Task: estimate the PET-OMAD-S+D3(BJ) (machine-learned potential) result for SnBr2I2 in C2/c.
Answer: volume 35 Å³/atom

Q: What does TM give for Mg6TiO8 in Fm-3m?
A: The volume is 10 Å³/atom.

Q: What does TM give for tantalum carbide (TaC) in Cmcm?
A: The volume is 12 Å³/atom.
Experimentally, TaC (Fm-3m) has a volume of 11.04 Å³/atom (diffraction).

Q: What does HSE give for lead cadmium mercury selenide (PbCd2HgSe4) in Aem2?
A: The volume is 32 Å³/atom.